Simulation summary

PBEsol+D3(BJ) predicts that neutral antisite gallium on the arsenic sublattice (Ga<sub>As</sub>) (site 2 of 6) in In<sub>3</sub>GaAl<sub>2</sub>As<sub>6</sub> (P3m1) (36-atom cell) (remark: doubtful: the moment doesn't fit the electron count, so bands are partly filled on this k-mesh) has a net spin moment of the cell of 0.556 μB and a largest spin moment on one atom of 0.060 μB. LDA gives the (11-20) surface of YAgSe2 (P3m1) (8.3 Å film) a calculated band gap of 1.64 eV. PBEsol gives the (010) surface of Cd2SnO4 (Pbam) (10.0 Å film) a surface energy of 0.93 J/m². MACE-MPA-0 (machine-learned potential) predicts that a neutral Ba vacancy (10-fold site) in Ba3GeO5 (I4/mcm) (36-atom cell, from the pure elements) has a formation energy of 5.65 eV. PBEsol predicts that the (010) surface of SrCaCd4Sb4 (C2/m) (7.0 Å film) has a mean distance to the nearest neighbour of 2.903 Å, a distance between the film's outermost nuclei of 5.158 Å and a shortest distance between two atoms of 2.810 Å. PBE predicts that B<sub>4</sub>Sb<sub>3</sub>P (P-43m) has a highest zone-centre vibration of the computed cell of 653.0 cm⁻¹ and an energy of mixing from BP and BSb in the F-43m structure of 93.55 meV/atom. PBEsol predicts that Cs3Ba (Fm-3m) has a density of 2.452 g/cm³, a mean distance to the nearest neighbour of 4.903 Å, a lattice constant a of 11.32 Å, a mean distance from Ba to its 8 nearest neighbours of 4.903 Å and a mean distance from Cs to its 8 nearest neighbours of 4.903 Å. HSE06 predicts that a sheet of VCrP<sub>2</sub>Se<sub>8</sub> (C2) (1 layer) has a calculated band gap of 1.20 eV. PBE+D3(BJ) gives Na2In3Sn2Pb (Pmmm) a density of states within about 0.4 eV of the Fermi level of 0.481 states/eV per atom. LAK gives a (110) film of Si<sub>2</sub>N<sub>2</sub>O (about 9 Å thick) an electron affinity of 2.67 eV. r²SCAN predicts that manganese incorporated on the iridium sublattice (Mn<sub>Ir</sub>) in IrPt<sub>3</sub>Si<sub>4</sub> (Pm) (1 in 4) (remark: doubtful: it includes the strain energy of another functional's geometry) has a substitution energy of 0.94 eV. PET-OMat-S+D3(BJ) (machine-learned potential) predicts that Sr<sub>3</sub>InN<sub>3</sub> (P6<sub>3</sub>/m) has a volume of 20.3 Å³ per atom. PBEsol predicts that the Pd<sub>3</sub>PtTe<sub>4</sub>(10-10) surface (P-3m1) (7.2 Å film) has a density of states within about 0.2 eV of the Fermi level of 0.488 states/eV per atom. PBE+D3(BJ) gives a sheet of ZrS<sub>2</sub> (P-3m1) (2 layers) an electron affinity of 5.36 eV. r²SCAN predicts that a neutral Si vacancy in FeB-type TiSi (Pnma) (32-atom cell, Ti-rich) has a formation energy of 1.27 eV. In experiments on the (110) surface of GaSb (F-43m), the ionisation energy is 4.91 eV ((110) face). PBEsol gives the zincblende GaSb(110) surface (F-43m) (4.3 Å film) an ionization energy of 4.82 eV.